DFT results

Calculations on PbTi2O6 [C2/m] with DFT (r2SCAN) yield a V/N of 12.1 A^3/atom.
With r2SCAN+rVV10, we obtain for Rb2Sn2O3 [R-3m] a V/N of 22.6 A^3/atom. Experimentally, it has a volume of 23.07 Å³/atom (diffraction).
With r2SCAN+rVV10, we obtain for kesterite-type Cu2CdSnS4 a V/N of 20.9 A^3/atom.
Calculations on Ti3InGa2 [Pmma] with DFT (r2SCAN) yield a V/N of 16.6 A^3/atom.
Calculations on YSn2O3Cl [P4/nmm] with r2SCAN+rVV10 yield a V/N of 17.2 A^3/atom.
Calculations on RbLa4Sb3S2 [R3m] with r2SCAN+rVV10 yield a V/N of 33.4 A^3/atom.
With DFT (r2SCAN), we obtain for ScTi8N11 [P-1] a V/N of 10.5 A^3/atom.
Calculations on CaY6ThC10 [Pm] with DFT (r2SCAN) yield a V/N of 16.4 A^3/atom.